At the DD-PBE0 level, hexagonal GaS (at 1 GPa) shows a theoretical minimum direct band gap of 2.740 eV. Measurements on GaS (P63/mmc) at ambient pressure find a smallest direct gap of 3.05 eV.